Within r2SCAN+rVV10, lithium azide (space group C2/m) is found to have a bulk elastic modulus of 43 GPa. In the lab, LiN3 (C2/m) shows a bulk modulus of 19.1 GPa (equation of state).

Within rev-vdW-DF2, Hf1 Se4 Ta1 (space group C2/m) is found to have a ΔHf of -1.0 eV per atom.